DFT results

- orthorhombic BaNiGe (Pnma, No. 62): r²SCAN volume 25 Å³/atom; vs measured: volume 25.03 Å³/atom (293 K, diffraction)
- tetragonal LaCuOS (P4/nmm, No. 129): r²SCAN volume 17 Å³/atom; vs measured: volume 17.00 Å³/atom (diffraction)
- trigonal Mg₂Ga₂Se₂S₃ (P3̄m1, No. 164): r2SCAN+rVV10 volume 21 Å³/atom
- orthorhombic Sr₂Pt₅Cu₅ (Cmmm, No. 65): r²SCAN volume 17 Å³/atom
- cubic HgRh₂S₄ (Fd3̄m, No. 227): r²SCAN volume 19 Å³/atom
- cubic Ti₇ReCo₁₆Ge₈ (Fm3̄m, No. 225): r²SCAN volume 12 Å³/atom
- orthorhombic SrS₃ (Aea2, No. 41): r²SCAN volume 25 Å³/atom
- orthorhombic MnCu₄₈Sn₁₅ (Fmm2, No. 42): r²SCAN volume 14 Å³/atom